{"compound": "BeCdGe2Bi4", "space_group": "I-4", "method": "SG4", "volume [Å³ per atom]": 30.7}
{"compound": "orthorhombic tritantalum pentanitride", "system": "+2.25% biaxial strain in the (010) plane", "method": "PET-OMAD-S (machine-learned potential)", "volume [Å³ per atom]": 13.0, "observed": "unstrained Ta3N5 (Cmcm): volume = 12.73 Å³/atom (diffraction)"}
{"compound": "SiP", "space_group": "R3m", "method": "r²SCAN+rVV10", "volume [Å³ per atom]": 20.5, "observed": "SiP (Cmc21): volume = 20.64 Å³/atom (293 K, diffraction)"}
{"compound": "Mo3 Pd1", "space_group": "Pm-3n", "method": "mBEEF", "volume [Å³ per atom]": 15.1}
{"compound": "Pb1 S4 Sn1", "space_group": "P3m1", "system": "1 + 1 superlattice", "method": "rev-vdW-DF2", "volume [Å³ per atom]": 23.6}
{"compound": "Co2 Ga1 Sc1", "space_group": "I4/mmm", "method": "r2SCAN", "volume [Å³ per atom]": 12.9}
{"compound": "LiTaOsSi", "space_group": "F-43m", "method": "SCAN", "volume [Å³ per atom]": 13.5}
{"compound": "Cu2 Ge1 S2 Te1", "space_group": "Imm2", "method": "SevenNet-l3i5 (machine-learned potential)", "volume [Å³ per atom]": 21.4}
{"compound": "CsCl-type RhIn", "space_group": "Pm-3m", "method": "LDA", "volume [Å³ per atom]": 15.9, "observed": "volume = 16.32 Å³/atom (diffraction)"}
{"compound": "As3 Ga3 In1 Sb1", "space_group": "Amm2", "system": "at 2 GPa", "method": "r²SCAN+D3(BJ)", "volume [Å³ per atom]": 24.5}
{"compound": "Cd2HfO4", "space_group": "C2/m", "method": "optB88-vdW", "volume [Å³ per atom]": 13.7}
{"compound": "AuCd-type MoIr", "method": "LDA", "volume [Å³ per atom]": 14.4, "observed": "volume = 14.64 Å³/atom (diffraction)"}